Compound & Symmetry & Case & Method & Volume [Å³/atom] & observed \\
\hline
PbGe9 & Cm & - & r2SCAN+rVV10 & 24.1 & - \\
HfGe$_2$ & Cmcm & (001) biaxial strain, ε = +0.75% & r2SCAN meta-GGA & 18.0 & unstrained HfGe2 (Cmcm): volume 18.03 Å³/atom (diffraction) \\
GaCoMn$_2$ & F-43m & (001) biaxial strain, ε = +2.4% & rSCAN & 12.8 & - \\
BiAuCa$_2$ & Immm & - & GGA-PBEsol & 26.2 & - \\